r2SCAN gives intermetallic Lu2YFe3Al3 [R-3m, no. 166] a volume of 17.7 Å³/atom.

r2SCAN+rVV10 gives cesium niobium chloride (CsNbCl6) [P6_3mc, no. 186] a net moment of 0.00 μB/atom.

PBE gives RuB2 [Pmmn] a bulk modulus of 287 GPa. Experiment gives it a bulk modulus of 281 GPa (X-ray diffraction under pressure).

r2SCAN gives Hf3Ti2Pt3C [P4/mmm] a calculated band gap of 0.00 eV.

a Pourbaix diagram (r2SCAN+U, with tabulated energies of ions and oxides) gives cesium iron oxide (CsFeO2) [I-42d, no. 122] (pH: 7) a driving force to decompose in water at pH 7 and 1.23 V of 0.37 eV per atom, a share of its atoms other than O and H that dissolve or leave as gas at pH 7 and 1.23 V of 50 % and a volume of the solids with oxygen that it turns into at pH 7 and 1.23 V, over its own of 0.3.

HSE06 predicts that FePS [P2_1/c, no. 14] has a calculated least direct gap of 1.59 eV.

r2SCAN+rVV10 gives iridarsenite (IrAs2) [P21/c] (species: As) an energy to give off solid As of 0.84 eV per As atom and a mass that the first step gives off as As of 43.8 %.

r2SCAN+rVV10 predicts that sodium lanthanum gadolinium telluride (Na2LaGdTe4) [R-3m, no. 166] has a density of 5.38 g/cm³, an energy above competing phases of 5 meV/atom and a cohesive energy of 4.19 eV/atom.

r2SCAN gives rubidium sodium cadmium oxide (RbNaCdO2) [I-4m2, no. 119] an electronic permittivity by r2SCAN of 3.67.

HSE06 gives cesium gold selenide (CsAuSe3) [C2/c, no. 15] a calculated least direct gap of 2.03 eV.

r2SCAN predicts that Gd2Si2Te [R-3m, no. 166] has a net moment of 0.00 μB/atom.

r2SCAN+U gives cerium niobium oxide (CeNb2O6) [Pbcn, no. 60] a density of 5.97 g/cm³ and an energy above competing phases of 47 meV/atom.

r2SCAN+rVV10 predicts that beta-Na2S2 has an energy given off on taking up O2 of 5.07 eV per molecule and a mass that the first step takes up as O2 of 38.8 %.

r2SCAN predicts that AlB2-type NbB2 [P6/mmm] has a shear modulus of 210 GPa and a Young's modulus of 510 GPa. When it is measured, the Young's modulus is 630 GPa.

PBE predicts that potassium arsenide (K2As3) [Fmmm, no. 69] has an energy of formation of -0.42 eV/atom.

r2SCAN predicts that intermetallic YPdIn2 [Cmcm, no. 63] has a net moment of 0.00 μB/atom.